Calculated properties

PBE run on InAl2N3 in P3m1 finished: volume = 12.3 Å3/atom
PBEsol run on RhSn in P213 finished: volume = 16.9 Å3/atom; vs expt.: volume 16.92 Å³/atom (diffraction)
PBEsol run on nickel tin antimonide (Ni₃Sn₂Sb₂) in No. 12 finished: volume = 17.8 Å3/atom
r2SCAN run on Si finished: volume = 20.2 Å3/atom; vs expt.: volume 20.02 Å³/atom (diffraction)
MACE-MPA-0 (machine-learned potential) run on intermetallic NiAu in No. 166 finished: volume = 14.8 Å3/atom
LDA run on palladium arsenide (PdAs₂) in No. 15 finished: volume = 18.9 Å3/atom; vs expt.: PdAs2 (Pa-3): volume 17.87 Å³/atom (diffraction)
PET-OMAD-S (machine-learned potential) run on tantalum nitride (Ta₂N) in No. 162 finished: volume = 13.1 Å3/atom
PBEsol run on Te₃Se in No. 229 finished: volume = 28.8 Å3/atom
PBEsol+D3 run on CuAu-ordered Ga2AsP in P-4m2 finished: volume = 21.4 Å3/atom
PBEsol run on yttrium scandium indium nitride (YScInN₃) in No. 10 finished: volume = 12.7 Å3/atom
PBE run on gallium phosphide (GaP) in No. 166 finished: volume = 21.0 Å3/atom; vs expt.: GaP (F-43m): volume 20.24 Å³/atom (diffraction)
MACE-MPA-0+D3(BJ) (machine-learned potential) run on In2PAs in R3m finished: volume = 27.2 Å3/atom
PBE run on Cu3Au-type Ag₃Au finished: volume = 17.8 Å3/atom
r2SCAN+D3(BJ) run on Zn4Se3Te in Amm2 finished: volume = 23.5 Å3/atom
MACE-MPA-0 (machine-learned potential) run on intermetallic IrCo₂ in No. 164 finished: volume = 12.4 Å3/atom
LDA run on TiSSe in P3m1 finished: volume = 18.8 Å3/atom
PBE+D3(BJ) run on TaNbW₂Se₇Te in No. 8 finished: volume = 21.0 Å3/atom
PET-OMat-S (machine-learned potential) run on Cd₃ZnSe₂Te₂ in No. 8 finished: volume = 31.2 Å3/atom
MEAM (force field) run on intermetallic MnFe₂ in No. 69 finished: volume = 11.9 Å3/atom
PBEsol run on calcium nitride (Ca₂N) in No. 166 finished: volume = 23.2 Å3/atom; vs expt.: volume 24.02 Å³/atom (298 K, diffraction)
MACE-MPA-0 (machine-learned potential) run on fcc Pb finished: volume = 31.3 Å3/atom; vs expt.: volume 30.33 Å³/atom (diffraction)
MACE-MPA-0 (machine-learned potential) run on lithium barium gallium phosphide (LiBaGaP₂) in No. 119 finished: volume = 21.9 Å3/atom
PET-OMat-S (machine-learned potential) run on Pb₆SeS₅ in No. 12 finished: volume = 27.6 Å3/atom
PET-OMAD-S (machine-learned potential) run on GaSc₂AlB₂N₆ in No. 8 finished: volume = 10.2 Å3/atom